Calculated properties

Hf3Ni3Sb4 in I-43d was studied in hybrid DFT (HSE06), where its calculated band gap equals 0.77 eV. Within hybrid DFT (HSE06), In6S7 (hexaindium heptasulfide) in P2_1/m is found to have a calculated band gap of 0.69 eV. Measurements on it find a band gap of 0.64 eV (single crystal, electrical conductivity and Hall coefficient against temperature). Within r2SCANh, Li2Nb4O11 in C2/c is found to have a calculated band gap of 3.96 eV. CuInSiS4 in I-4 was studied in DD-r2SCANH with spin-orbit coupling, where its calculated band gap equals 3.01 eV. Within hybrid DFT (HSE06), TmMoO4Cl in C2/m (remark: 4f levels left out) is found to have a calculated band gap of 3.74 eV. Within hybrid DFT (HSE06), Sr4As2O in I4/mmm is found to have a calculated band gap of 1.84 eV. Within hybrid DFT (HSE06), NaY2RuO6 in P2_1/c is found to have a calculated band gap of 2.81 eV. Ba3Ga2O6 in I4/mmm was studied in hybrid DFT (HSE06), where its calculated band gap equals 2.42 eV. K2BaO2 in P-3m1 was studied in DD-RSH-CAM with spin-orbit coupling, where its calculated band gap equals 5.30 eV. Ba5(BO3)3(CN) in C2221 was studied in hybrid DFT (HSE06), where its calculated band gap equals 5.07 eV. Within DD-r2SCANH with spin-orbit coupling, CaGe2O5 in P-1 is found to have a calculated band gap of 6.11 eV. HfTi4Bi4 in I4/m was studied in DFT (PBEsol), where its calculated band gap equals 0.00 eV. SrSiO3 in Pm-3m was studied in hybrid DFT (HSE06), where its calculated band gap equals 4.73 eV. Within r2SCAN+rVV10, Cs2Ce2Te5 in Cmce is found to have a calculated band gap of 0.28 eV. Zn2SiSe4 in I-42m was studied in DFT (r2SCAN), where its calculated band gap equals 2.58 eV. Within DFT (r2SCAN), Ca2FeTaO6 in P2_1/m is found to have a calculated band gap of 1.53 eV. Within r2SCAN+rVV10, TaIr5 in Cmmm is found to have a calculated band gap of 0.00 eV. Within DD-r2SCANH with spin-orbit coupling, HgIn2O4 in Fd-3m is found to have a calculated band gap of 1.98 eV. Y2CSe in R-3m was studied in hybrid DFT (HSE06), where its calculated band gap equals 0.36 eV. Within hybrid DFT (HSE06), YGaTe2 in P21/m is found to have a calculated band gap of 1.30 eV. monoclinic lanthanum monosilicate was studied in r2SCAN0, where its calculated band gap equals 7.28 eV. In the lab, La2SiO5 (P21/c) shows an optical gap of 4.94 eV (undoped, indirect Tauc plot, diffuse reflectance). AgIn5Te8 in P-42m was studied in DD-RSH-CAM with spin-orbit coupling, where its calculated band gap equals 1.09 eV. In experiments on AgIn5Te8 (P-42m), the band gap is 1.11 eV (optical). Within hybrid DFT (HSE06), InAsTe3 in R3m is found to have a calculated band gap of 0.42 eV. K2TiSi3O9 in R3 was studied in hybrid DFT (HSE06), where its calculated band gap equals 5.35 eV.